DFT results

Formula, Space group, Case, Functional, Remark, Result, observed
rhombohedral MnFe2GeO6, R3, -, r²SCAN+U, -, cell volume per atom 10.2 Å3/atom, -
rhombohedral LiVO3, R3c, -, r²SCANh, -, total magnetic moment per atom 0.00 μB per atom, -
chalcopyrite MgSiN2, -, "temperature: 300, grain: 20", HSE06, -, "κ_L along the highest-κ_L direction (BTE, HSE06, 300 K) 65.80 W/m-K; orientation-averaged phonon thermal conductivity at room temperature excluding phonon-isotope scattering (BTE with the HSE06 hybrid functional) 67.43 W/m-K; HSE06-BTE ratio of four-phonon to total scattering for heat-conducting modes at room temperature 1.9 %; κ-weighted median phonon MFP (HSE06, BTE, 300 K) 123.8 nm; a-axis lattice thermal conductivity at room temperature (BTE, HSE06) 65.80 W/m-K; HSE06 phonon thermal conductivity in the b direction at room temperature from Boltzmann transport theory 65.80 W/m-K", "MgSiN2 (Pna21): thermal conductivity 23 W/(m K) (polycrystal, 300 K)"
gamma-MoC, P-6m2, -, PBEsol, -, electrical resistivity of a square nanowire 8 nm wide at room temperature 19.2 μΩ·cm, -
trigonal HgGeTe (0001), P3m1, -, r²SCAN+rVV10, -, surface formation energy 0.36 J/m^2, -
monoclinic Cs5V2Se6 (110), C2/m, -, PBEsol, -, E_vac − E_VBM 2.17 eV, -
monoclinic Ca2Sn3O8, C2/m, -, r²SCAN, -, theoretical energy gap 3.28 eV, -
ThCr2Si2-type BaRu2As2, -, -, r²SCAN, -, total magnetic moment per atom 0.00 μB per atom, -
Ge, -, -, r²SCAN, -, formation energy from the elements 0.00 eV atom⁻¹, -
rhombohedral Cs4ZnP2, R-3m, -, HSE06, -, theoretical direct band gap 1.75 eV; theoretical band gap in the presence of spin-orbit coupling 1.43 eV; crystal density 3.58 g/cm^3; E_hull (compound itself excluded from the hull) -86 meV per atom, -
SrTcO3, Pm-3m, "double counting: following, kelvin: 600", r²SCAN+DMFT at 600 K, -, magnetic-ion share of the DMFT DOS at the gap edge where that share is smaller (0 if gapless or if a wide band sets the gap) 73 %, -
monoclinic Sc9W11Ge4Si12, Pm, -, r²SCAN, -, crystal density 8.85 g/cm^3; E_hull (compound itself excluded from the hull) 65 meV per atom; cohesive energy per atom 5.96 eV atom⁻¹; DOS at the Fermi level 0.31 per eV per atom, -
wurtzite BeO, P63mc, -, HSE06, -, theoretical direct band gap 9.57 eV, band gap 10.6 eV (wurtzite)
monoclinic Se8S, C2, -, r²SCAN+rVV10, -, "κ_L along a at room temperature (BTE, r2SCAN) 0.85 W/m-K; b-axis lattice thermal conductivity at room temperature from the Boltzmann transport equation with r2SCAN 0.71 W/m-K; c-axis κ_lat at room temperature from first-principles Boltzmann transport (r²SCAN) 3.16 W/m-K; κ-weighted median phonon MFP (r2SCAN, BTE, 300 K) 12.4 nm; average lattice thermal conductivity κ_L at room temperature without isotope scattering (Boltzmann transport equation, r2SCAN) 1.59 W/m-K; Γ_4ph/Γ_total of heat-carrying phonons at room temperature (r2SCAN, BTE) 9.1 %", -
CuTeBr, P4122, carriers: electrons, HSE06, -, "smallest same-k energy difference, up to 5 eV, between the lowest conduction band and the next near the conduction band minimum in HSE06 without spin-orbit interaction 0.00 eV", -
triclinic MgAl4Te7, P1, -, HSEsol, without LO-TO splitting, highest phonon wavenumber at q = 0 (without LO–TO splitting) 356 cm-1, -
hexagonal LuGaO3, P63cm, -, Boltzmann equation in r²SCAN, -, "r2SCAN BTE coherent share of κ_lat at room temperature 4.06 %; ratio of largest to smallest principal lattice thermal conductivity at room temperature from the phonon Boltzmann equation at the r²SCAN level 1.21; lattice thermal conductivity along the least conductive direction at room temperature (BTE, r2SCAN) 14.30 W/m-K; average phonon linewidth-to-frequency ratio at room temperature from the Boltzmann transport equation with r2SCAN 1.86 %; average lattice thermal conductivity at room temperature from the Boltzmann transport equation with r2SCAN 15.30 W/m-K; average lattice thermal conductivity at room temperature for a grain size of 20 nm (r2SCAN) 3.8 W/m-K", -
orthorhombic W5Mo (130), Cmmm, -, r²SCAN+rVV10, -, surface formation energy 4.06 J/m^2, -
hexagonal Al5Nb3O12, P63/m, -, r²SCAN, -, cell volume per atom 9.9 Å3/atom, -
rhombohedral In3O3N, R3m, -, HSE06, -, theoretical energy gap 1.10 eV, -
tetragonal Cr2SnO6, P42/mnm, -, r²SCAN+U, -, crystal density 5.69 g/cm^3; E_hull (compound itself excluded from the hull) 73 meV per atom; DOS at the Fermi level 0.10 per eV per atom, -
Sc4Nb5C4N5, P63mc, -, r²SCAN, -, cell volume per atom 11.2 Å3/atom, -
rhombohedral Ra2LuTaO6, R-3m, -, PBE0, -, cell volume per atom 15.3 Å3/atom, -
tetragonal Hg3ZnS4, I-42m, "temperature: 600, bands: hse06, carriers: holes, doping: 19", perturbation theory (r²SCAN), -, clamped-ion permittivity ε_∞ used for AMSET transport calculations 8.8, -